Simulation summary

Calculations on AgCu₂Sn [#216] (external pressure of 8 GPa) with GGA-PBEsol yield a mean atomic volume of 14.6 Å^3/atom.

With GGA-PBE, we obtain for Sc₅InN₆ [#10] a mean atomic volume of 11.7 Å^3/atom.

With MACE-MPA-0 (machine-learned potential), we obtain for Co₂Cu₂InGa [#187] a mean atomic volume of 13.5 Å^3/atom.

Calculations on paraelectric lithium metaniobate [#167] with SevenNet-0+D3(BJ) (machine-learned potential) yield a mean atomic volume of 10.9 Å^3/atom. In experiments on LiNbO3 (R-3c), the volume is 10.29 Å³/atom (diffraction).

With PET-MAD-S 1.6+D3(BJ) (machine-learned potential), we obtain for Y₂Ga₂AlInN₆ [#1] (biaxial ε∥ = +0.8%, (001) plane) a mean atomic volume of 13.7 Å^3/atom.

With r²SCAN, we obtain for cubic perovskite CsCdF3 [Pm-3m] a mean atomic volume of 17.8 Å^3/atom.

With r²SCAN, we obtain for wurtzite CdSe [P63mc] (started as wurtzite) a mean atomic volume of 28.9 Å^3/atom. Experiment gives it a volume of 28.05 Å³/atom (diffraction).

With PET-OMat-S (machine-learned potential), we obtain for K₄BeP₂ [#166] a mean atomic volume of 32.7 Å^3/atom. In experiments on K4BeP2 (R-3m), the volume is 32.36 Å³/atom (diffraction).

With MS2, we obtain for Ag₂AlGaS₄ [#82] a mean atomic volume of 21.5 Å^3/atom.

Calculations on Rb₃Sr [#221] with MACE-MPA-0 (machine-learned potential) yield a mean atomic volume of 81.3 Å^3/atom.

Calculations on cubic perovskite caesium lead bromide with GGA-PBEsol yield a mean atomic volume of 40.7 Å^3/atom. Experimentally, it has a volume of 40.45 Å³/atom (diffraction).

Calculations on WCoPtNi [#47] (biaxial ε∥ = +0.8%, (001) plane) with GGA-PBEsol yield a mean atomic volume of 12.8 Å^3/atom.